Simulation summary

When gallium nitride (GaN) (Cmc2₁) is calculated with r2SCAN, the volume is 11.4 Å³ per atom. In experiments on GaN (P63mc), the volume is 11.52 Å³/atom (diffraction).
We ran PBEsol on ZrRuCoAl (F-43m) and found that its volume is 14.3 Å³ per atom.
We ran PBEsol on Bi₂Sn₃P₆ (bismuth tin phosphide) (R3m) and found that its volume is 21.8 Å³ per atom.
When Ba2Zn4BiP3 (C222) is calculated with PBEsol, the volume is 21.6 Å³ per atom.
When TiWSi₂O₈ (Imm2) is calculated with MACE-MPA-0 (machine-learned potential), the volume is 9.7 Å³ per atom.
We ran MACE-MPA-0 (machine-learned potential) on YWO₄ (yttrium tungsten oxide) (C2/c) and found that its volume is 12.7 Å³ per atom.
We ran r2SCAN on SrAg₃Si₂ (strontium silver silicide) (P6/mmm) and found that its volume is 20.1 Å³ per atom.
When InGa₂BSb₃P (Cm) is calculated with r²SCAN+D3(BJ)-ATM, the volume is 25.0 Å³ per atom.
When CrCo₃ intermetallic (Pm-3m) is calculated with PBEsol, the volume is 10.1 Å³ per atom.
We ran AM05 on MgAs₂ (magnesium arsenide) (P2₁/m) and found that its volume is 19.9 Å³ per atom.
When SrPdCl₄ (strontium palladium chloride) (I4/mcm) is calculated with PET-OMat-S+D3(BJ) (machine-learned potential), the volume is 25.2 Å³ per atom.
We ran PET-MAD-S 1.6 (machine-learned potential) on Fr₂AsOCl₄F (I4mm) and found that its volume is 27.5 Å³ per atom.